willemite-II trisilicon tetranitride, biaxially strained by -3% in the (110) plane | DFT-PBEsol | electron effective mass m* 0.57 m₀ [lab value: Si3N4 (amorphous): electron mass = 0.5 m_e (film, approximate value)]
ZrGeSiO6 (P2) | rigid-ion Morse (force field) | lowest ω_opt(Γ) (< 0 if imaginary) -38.63 cm^-1
In2Y3Al3N8 (Pm) | DFT-PBEsol | electron effective mass m* 0.21 m₀
SnSi2CGe2 (P3m1) | optB86b-vdW | N(E) within ~0.2 eV of EF 0.286 states/eV per atom
YSc2InN4 (R-3m), biaxially strained by +2% in the (10-10) plane | DFT-PBEsol | strain along the (10-10) plane normal -1.102 %
Sr2ScVO6 (P21/c) | PBE+U | average volume per atom 12.6 Å^3/atom
Zr2Ta3C5 (C2/m), biaxially strained by +1.5% in the (001) plane | DFT-PBEsol | unit-cell parameter a 10.77 Å | unit-cell edge length b 3.249 Å | c 7.818 Å | volumetric mass density 11.01 g/cm3 | mean nearest-neighbor separation 2.239 Å | d_min(C–first shell) 2.218 Å
tungsten(IV) sulfide, sheet | HSE06@PBE | electron affinity χ 3.40 eV
Al3As2Sb (Imm2) | DFT-PBEsol | average volume per atom 24.9 Å^3/atom
β-quartz germanium(IV) oxide | DFT (LDA) | theoretical band-gap energy 3.55 eV [lab value: GeO2 (rutile, P42/mnm): band gap = 4.68 eV]
Y2GaSn2Sb (Amm2) | PET-OMAD-S (machine-learned potential) | incompressibility 64 GPa
Cu5Ge2 (R-3m), biaxially strained by -1.2% in the (0001) plane | PET-MAD-S 1.6 (machine-learned potential) | strain energy 3.113 meV/atom | average in-plane stress (tensile positive) -3.159 GPa
ordered Zr0.5Ti0.5O2 (Cmmm), biaxially strained by +2.4% in the (001) plane | PET-MAD-S 1.6 (machine-learned potential) | average volume per atom 12.0 Å^3/atom
Ca3MnO4 (P4/mmm) | SevenNet-l3i5 (machine-learned potential) (remark: not the ground state) | polycrystalline shear modulus in the Voigt-Reuss-Hill approximation 65.75 GPa | E_VRH 164.8 GPa | elastic tensor component C11 201.5 GPa | elastic tensor component C12 70.02 GPa | elastic tensor component C13 67.37 GPa | elastic tensor component C33 191.1 GPa
Ga3As2Sb (P3m1) | DFT-PBE | average volume per atom 26.0 Å^3/atom
KPtS6I (P312), +1.5% biaxial strain in the (10-10) plane | MACE-MPA-0 (machine-learned potential) | average volume per atom 30.5 Å^3/atom
ordered Sn0.25Si0.75O2 (Immm) | DFT-PBE | ΔHf -2.25 eV atom⁻¹
ordered W0.5Mo0.5O3 (Pmc21) | rVV10 | electron effective mass m* 0.87 m₀
AlCu (P4/mmm), -2.25% axial strain in the [110] direction | DFT-PBE | average volume per atom 13.4 Å^3/atom [lab value: unstrained AlCu (C2/m): volume = 14.03 Å³/atom (diffraction)]
SnSi4 (R-3m) | DFT-PBE | average volume per atom 23.2 Å^3/atom
rhombohedral BiAlO3 (R3c) | DFT-PBEsol | theoretical band-gap energy 2.83 eV
PbAl2ZrO6 (I-42m), at 15 GPa | DFT-r2SCAN | theoretical direct gap Eg,dir 2.907 eV
Cs2AgBiIBr5 (I4mm), at 6 GPa | PBE+D3(BJ) | theoretical direct gap Eg,dir 2.221 eV
Ta6O13 (C2/m) | DFT-PBE | N(E) within ~0.4 eV of EF 0.275 states/eV per atom